{"compound": "SnS2", "system": "2D slab, parallel-stacked bilayer, S on top of Sn", "method": "HSE06+D3(BJ)", "IP [eV]": 7.32}
{"compound": "Li2FeO2", "space_group": "P-3m1", "method": "r2SCAN+rVV10", "DOS near EF (about ±0.4 eV) [states/eV per atom]": 0.290, "DOS spin polarization near EF [%]": -100, "maximum spin magnetic moment on a single atom [Bohr magnetons]": 3.622}
{"compound": "Mg2CdAs2", "space_group": "P-4m2", "method": "DFT (PBEsol)", "volume per atom [Å³/atom]": 21.3}
{"compound": "GaSe", "system": "2D slab", "method": "PBE+D3(BJ)", "IP [eV]": 5.86}
{"compound": "GeSb2Te4", "system": "2D slab, bilayer, parallel stacking, Te over Te", "method": "TPSS", "remark": "doubtful", "work function Φ [eV]": 4.15}
{"compound": "alpha-SnSe", "space_group": "Pnma", "method": "DFT-LDA", "calculated Eg [eV]": 0.48, "experiment": "band gap = 0.99 eV (orthorhombic (GeS-type, Pnma), single crystal, 20 K, x-polarised optical absorption)"}
{"compound": "PtSeTe", "system": "2D slab, bilayer, parallel stacking, Te over Te", "method": "LDA (VWN)", "DOS near EF (about ±0.2 eV) [states/eV per atom]": 0.230}
{"compound": "InAlP2", "space_group": "P-4m2", "method": "DFT (PBEsol)", "mh* (harmonic average over directions) [m₀]": 0.244}
{"compound": "LaRhAs", "space_group": "I41md", "method": "r2SCAN meta-GGA", "DOS near EF (about ±0.4 eV) [states/eV per atom]": 0.545}
{"compound": "CoNiSi2Ge2", "space_group": "R3m", "system": "4/4 SL", "method": "MACE-MPA-0 (machine-learned potential)", "enthalpy of formation [eV atom⁻¹]": -0.28}
{"compound": "MoSSe", "system": "2D slab, parallel-stacked bilayer, S on top of Mo", "method": "GLLB-SC", "calculated minimum vertical band gap [eV]": 1.417}
{"compound": "AgNiPdSn", "space_group": "P3m1", "method": "DFT-LDA", "calculated Eg [eV]": 0.00}
{"compound": "Zn2AsBr", "system": "2D slab, bilayer, 180° twist, Br on top of Br", "method": "PBE+D3(BJ)", "a-axis lattice constant [Å]": 4.118, "average distance from each atom to its closest neighbor [Å]": 2.447, "vertical height h between the lowest and highest atoms [Å]": 10.36, "distance between the centres of the two layers [Å]": 6.749}
{"compound": "Ti2Zr2SiGe", "space_group": "C2/m", "system": "2 + 2 superlattice", "method": "r2SCAN meta-GGA", "DOS near EF (about ±0.4 eV) [states/eV per atom]": 1.085}
{"compound": "Ru2Co3Ni3", "space_group": "P-4m2", "method": "PET-OMat-S (machine-learned potential)", "volume per atom [Å³/atom]": 11.7}
{"compound": "TiPd2NiSi4", "space_group": "Pm", "method": "rSCAN", "remark": "doubtful: it includes the strain energy of another functional's geometry", "enthalpy of formation [eV atom⁻¹]": -0.40}